First-principles data

With PBEsol, we obtain for Ca₃Ga₄Sn₂ (space group C2/m) a volume per atom of 24.0 Å³/atom.
Calculations on Fe₁₀CoPd (space group C2/m) (uniaxial ε_[010] = +2%, ε⊥ = 0) with r²SCAN+rVV10 yield a net magnetization of 2.50 Bohr magnetons per atom.
With SevenNet-l3i5 (machine-learned potential), we obtain for ReMoO₆ (space group P4/mmm) an elastic tensor component C44 of 54.12 GPa, a ν_VRH of 0.283, a polycrystalline longitudinal sound velocity of 7.917 km/s, a polycrystalline transverse sound velocity of 4.353 km/s and a θD from elastic constants of 601.1 K.
Calculations on C24H20Si (space group P-421c) (-1% biaxial strain in the (110) plane) with HSE06+D3 yield a lattice strain Δd/d0 of the (110) planes of 0.227 %.
Calculations on C₈H₁₆N₂O₈S₂ (space group P1̄) (-1% axial strain in the [001] direction) with HSE06+D3 yield a volume per atom of 9.0 Å³/atom. In the lab, unstrained C8H16N2O8S2 (P-1) shows a volume of 9.32 Å³/atom (295 K, diffraction).
Calculations on Ga₄N₂PSb (space group Amm2) with r2SCAN yield a ρ_calc of 5.541 g/cm^3, a mean NN distance of 2.145 angstrom, a lattice parameter along the a axis of 3.556 angstrom, a b of 7.410 angstrom, a lattice parameter c of 10.46 angstrom and an average distance from the Ga site to its first coordination shell of 2.126 angstrom.
Calculations on NbMo4Co (space group F-43m) (on the lattice of NbFe4Co) with PET-OMat-S (machine-learned potential) yield a Hill-averaged shear modulus GH of 120.2 GPa, a Young's modulus (Voigt–Reuss–Hill average) of 337.4 GPa, an elastic tensor component C11 of 708.5 GPa, an elastic tensor component C12 of 524.5 GPa, an elastic tensor component C44 of 143.6 GPa and a ν_VRH of 0.404.
Calculations on Sc₅SiS₄ (space group I4/m) with HISS yield a volume per atom of 18.1 Å³/atom.
Calculations on MgZnMo₂N₄ (space group P3̄m1) (-1.2% axial strain in the [0001] direction) with r2SCAN yield a volume per atom of 9.8 Å³/atom.
With BEEF-vdW, we obtain for ZnAs2Te (space group R3m) a bulk elastic modulus of 38 GPa.
Calculations on Nb₅CrMn₄ (space group P4/mmm) with PBEsol yield a net magnetization of 0.03 Bohr magnetons per atom.
With HSE06, we obtain for SiO₂ (silica) (space group P6₃22) (-3% axial strain in the [11̄00] direction) a lattice parameter along the a axis of 4.967 angstrom, a lattice parameter c of 8.510 angstrom, a ρ_calc of 2.171 g/cm^3, a mean NN distance of 1.604 angstrom, a shortest center-to-vertex distance in the O coordination polyhedron of 1.601 angstrom and a first-shell O bond distance (max.) of 1.610 angstrom. Measurements on unstrained SiO2 (hexagonal quartz-like) find a density of 2.65 g/cm³. Measurements on unstrained SiO2 (β-tridymite (intermediate), P6322) find a = 5.01 Å.